orthorhombic silver indium tin antimonide Ag4In2SnSb (space group Pmm2), at 6 GPa by PBE => V/N 20.8 Å^3/atom
monoclinic cadmium tungsten molybdenum oxide Cd2WMoO8 (space group P2), -2.4% uniaxial strain along [001] by PBE => V/N 13.0 Å^3/atom
β-NiAl, -2.4% uniaxial strain along [001] by r2SCAN => V/N 11.7 Å^3/atom [measured: unstrained NiAl (Pm-3m): volume = 11.96 Å³/atom (diffraction)]
cubic intermetallic HfIr3 (space group Pm-3m) by SCAN => V/N 14.9 Å^3/atom [measured: volume = 15.13 Å³/atom (diffraction)]
orthorhombic H1 In1 O2 (space group Pmn2_1) by PET-OMAD-S (machine-learned potential) => V/N 9.9 Å^3/atom [measured: volume = 9.80 Å³/atom (diffraction)]
rhombohedral silver tantalum niobium oxide Ag2TaNbO6 (space group R3), +1% biaxial strain in the (11-20) plane by PBE => V/N 12.6 Å^3/atom
trigonal Hg3 S2 Se1 (space group P3m1) by MACE-MPA-0 (machine-learned potential) => V/N 28.4 Å^3/atom
trigonal hafnium zirconium oxide Hf2ZrO6 (space group P-3m1), at 10 GPa by PBE => V/N 10.6 Å^3/atom
tetragonal ordered GeS0.2Te0.8 (space group I4/mmm), at 1.5 GPa by SevenNet-0 (machine-learned potential) => V/N 25.3 Å^3/atom
Pb2SnS2Se (space group Imm2), +1.5% biaxial strain in the (001) plane by MACE-MPA-0 (machine-learned potential) => V/N 28.1 Å^3/atom
orthorhombic barium lead tin oxide BaPbSn2O6 (space group Pmm2), +1% biaxial strain in the (100) plane by PBE => V/N 14.7 Å^3/atom
GaP (space group R-3m), +0.5% biaxial strain in the (11-20) plane by GFN1-xTB (tight binding) => V/N 23.7 Å^3/atom [measured: unstrained GaP (F-43m): volume = 20.24 Å³/atom (diffraction)]
cubic LaTiO3, -1.2% biaxial strain in the (001) plane by PET-MAD-S 1.6 (machine-learned potential) => V/N 11.9 Å^3/atom [measured: unstrained LaTiO3 (Pm-3m): volume = 12.05 Å³/atom (diffraction)]
tetragonal C1 Ge3 (space group P-4m2), -1% uniaxial strain along [100] by PBE => V/N 17.5 Å^3/atom
trigonal ordered Sn0.25Ge0.625Si0.125 (space group P3m1) by GFN1-xTB (tight binding) => V/N 26.0 Å^3/atom
rhombohedral Pb1 S1 Se1 Sn1 (space group R3m) by LDA => V/N 25.0 Å^3/atom
HfCd2 (space group Fd-3m) by PBEsol => V/N 20.2 Å^3/atom
hexagonal intermetallic CoCu (space group P6_3/mmc) by EAM (force field) => V/N 11.4 Å^3/atom
cubic intermetallic MgPt2 (space group Fd-3m) by r2SCAN => V/N 17.3 Å^3/atom
L12 MnPt3 (space group Pm-3m) by PBE => V/N 15.1 Å^3/atom [measured: volume = 14.83 Å³/atom (diffraction)]
Ta3Co3Ge2Si (space group P-6) by PET-OMat-S (machine-learned potential) => V/N 14.0 Å^3/atom
alpha-AlF3 (space group R-3c) by PET-OMAD-S (machine-learned potential) => V/N 11.2 Å^3/atom [measured: volume = 10.90 Å³/atom (diffraction)]
kalsilite (KAlSiO4) (space group P6_3) by PBEsol => V/N 14.5 Å^3/atom [measured: volume = 14.35 Å³/atom (diffraction)]
orthorhombic O2 Si1 (space group Pna2_1) by non-SCC DFTB (tight binding) => V/N 13.9 Å^3/atom [measured: O2 Si1 (P3221): volume = 12.54 Å³/atom (diffraction)]